crystal & symmetry & system & experiment & theory & remark & result \\
\hline
LuNbC2 & R-3m, no. 166 & - & - & r2SCAN meta-GGA & - & density 9.68 g/cm³; energy above competing phases -59 meV/atom; cohesive energy 7.18 eV/atom; states at Fermi level 0.15 per eV per atom \\
Hg3TeS2 & Imm2, no. 44 & - & - & r²SCAN+rVV10 & - & volume 28.4 Å³ per atom \\
Mg3Ag12Cd3Al2 & R-3m, no. 166 & - & - & r2SCAN meta-GGA & - & share of sunlight that a flat surface absorbs 20 %; plasmonic quality −ε1/ε2 at 633 nm 1.35; reflectance at 633 nm 69 %; transmittance of daylight through a film 10 nm thick 38 %; contrast of the reflectance between polarisations at 633 nm 12 points; ratio of the second-greatest to the greatest of the three principal plasma energies 1 \\
CdO & P42/mnm, no. 136 & - & - & a calculation of effective masses (r²SCAN on HSE06's structure, without spin-orbit coupling) & - & electrons' least distance to the next band, among the states near their edge 4.18 eV \\
AlSbO3 & P-31m & - & - & r²SCAN+D4 & - & formation energy -2.39 eV per atom \\
LiBiF6 & R-3, no. 148 & - & - & r2SCAN meta-GGA & - & formation energy -2.36 eV per atom \\
Heusler ScPd2Al & Fm-3m, no. 225 & - & - & r2SCAN meta-GGA & - & resistivity at 300 K 19.7 μΩ cm \\
NaLiNb2O6 & R3, no. 146 & - & - & G0W0 with spin-orbit coupling & - & computed band gap 5.08 eV \\
NaLuMg(CN2)F4 & Pnma, no. 62 & - & - & HSE06 hybrid DFT & - & computed band gap 5.23 eV \\
HgCrO4 & Cmcm & - & - & G0W0@r²SCAN (with r²SCAN's spin-orbit coupling added) & - & computed least direct gap by G0W0 with spin-orbit coupling 2.87 eV; computed excess of the least direct gap over the band gap by G0W0 with spin-orbit coupling 0.00 eV \\
CsBi3Se5 & Pnma, no. 62 & - & - & HSE06 hybrid DFT & - & computed band gap 1.65 eV \\
Sc3InO & Pm-3m, no. 221 & - & - & DFT (PBEsol) & - & logarithmic mean energy of the phonons that couple 26.0 meV; product of λ and the phonons' mean square energy 251 meV² \\
Tl5S2I & I4/mcm, no. 140 & - & - & r²SCAN+rVV10 & - & mean electron effective mass 0.26 electron masses \\
Tl8Se7 & Fm-3m, no. 225 & - & - & r2SCAN meta-GGA & - & formation energy -0.31 eV per atom \\
S2I2 & C2, no. 5 & - & - & r2SCAN meta-GGA & - & electronic permittivity 5.49; lowest optical vibration at Γ 43 cm⁻¹; highest vibration at Γ, with the longitudinal shift 508 cm⁻¹; mean frequency of the polar vibrations 56 cm⁻¹ \\
KNiSe2 & R-3m, no. 166 & - & - & r2SCAN meta-GGA & - & volume 22.3 Å³ per atom \\
LiMgN & P4/nmm, no. 129 & - & - & r2SCAN meta-GGA & without LO-TO splitting & highest zone-center phonon frequency 610 cm⁻¹ \\
alpha-NaVO3 & C2/c, no. 15 & - & band gap = 3.1 eV (powder, 295 K, diffuse reflectance) & HSE06 hybrid DFT & - & computed least direct gap 4.90 eV \\
CsCuBr4 & I4/mcm, no. 140 & - & - & r²SCAN+rVV10 & - & field gradient Vzz at Br 57.09 10²¹ V/m²; asymmetry η of the gradient at Br 0.22; quadrupole resonance frequency of ⁷⁹Br 214.7 MHz; quadrupole coupling of ⁷⁹Br 426.2 MHz \\
CsLi2TlCl4 & P-4m2 & - & - & DD-r²SCANH with spin-orbit coupling & - & excess of the least direct gap over the band gap by DD-r2SCANH 0.26 eV \\
YGaSi & P-6m2, no. 187 & - & - & r²SCAN+rVV10 & - & net magnetic moment 0.00 μB per atom \\
L12 NaPb3 & - & - & - & r2SCAN meta-GGA & - & width of the hyperbolic range of photon energy 0.00 eV; chroma C* 3; lightness L* 93; redness a* 0.00; yellowness b* 3; least plasma energy over polarisations 7.21 eV \\
K3RhCl6 & P21/c, no. 14 & - & - & HSE06 hybrid DFT & - & computed least direct gap 3.59 eV \\
La3Ru2Ge3 & Cmcm & - & - & r2SCAN meta-GGA & - & root-mean-square Fermi velocity 2.10 10⁵ m/s \\
KNa3Al4Si4O16 & I-4 & - & - & r2SCAN meta-GGA & - & static dielectric constant 5.6 \\
Li2AlBS4 & I-4, no. 82 & wavelength: 1550 & - & crystal optics for second-harmonic generation (r²SCAN's bands, shifted to HSE06's gap) & - & birefringence at 1550 nm 0.037; shortest phase-matched harmonic 653 nm \\
ZrOSe & P213 & - & - & r²SCAN+rVV10 & - & density 6.25 g/cm³; energy above competing phases 15 meV/atom; cohesive energy 6.51 eV/atom \\
KPtAg & P4/mmm, no. 123 & - & - & r2SCAN meta-GGA & the magnetic order is undecided & net magnetic moment 0.11 μB per atom \\
AuSiP & R3m, no. 160 & - & - & r²SCAN+rVV10 with independent particles and HSE06's gap, at long wavelengths & - & long-wave birefringence by independent particles 0.076; long-wave refractive index by independent particles 3.46 \\
Rh2FeIn & P4/mmm, no. 123 & - & - & r2SCAN meta-GGA & - & largest atomic moment 3.47 μB; magnetisation 0.00 T; size of the spin polarisation at Fermi level 0.0 %; lead of parallel spins over the best other order -9 meV per magnetic atom \\
SbSeBr & P3m1, no. 156 & - & - & r²SCAN+rVV10 & - & electron mass in the lightest direction 0.29 mₑ; electron mass in the heaviest direction 0.90 mₑ; density-of-states mass of the electrons 0.40 mₑ; electrons' distance to the next band at their edge 1.02 eV; electrons' least distance to the next band, among the states near their edge 0.95 eV; hole mass in the lightest direction 0.61 mₑ \\
HfTaN3 & Pmm2, no. 25 & temperature: 300 & - & Boltzmann equation in PET-MAD, on a structure that the potential relaxed and DFT didn't & - & mean lattice thermal conductivity at 300 K by the Boltzmann equation in a learned potential 34.03 W/(m K); lattice thermal conductivity in its best direction at 300 K by the Boltzmann equation in a learned potential 49.31 W/(m K); lattice thermal conductivity in its worst direction at 300 K by the Boltzmann equation in a learned potential 16.92 W/(m K); ratio of the best direction's lattice thermal conductivity to the worst's at 300 K by the Boltzmann equation in a learned potential 2.91; mean lattice thermal conductivity with one isotope of each element at 300 K by the Boltzmann equation in a learned potential 34.31 W/(m K); mean width of the phonons, as a share of their frequency, at 300 K by the Boltzmann equation in a learned potential 1.2 % \\